First-principles data

1. rocksalt LiBr (space group #225): DFT-HSE06 atomic volume 20.6 Å³ per atom [experiment: volume = 20.81 Å³/atom (diffraction)]
2. triclinic Pd3Br2Cl4 (space group #2): r2SCAN+rVV10 atomic volume 23.7 Å³ per atom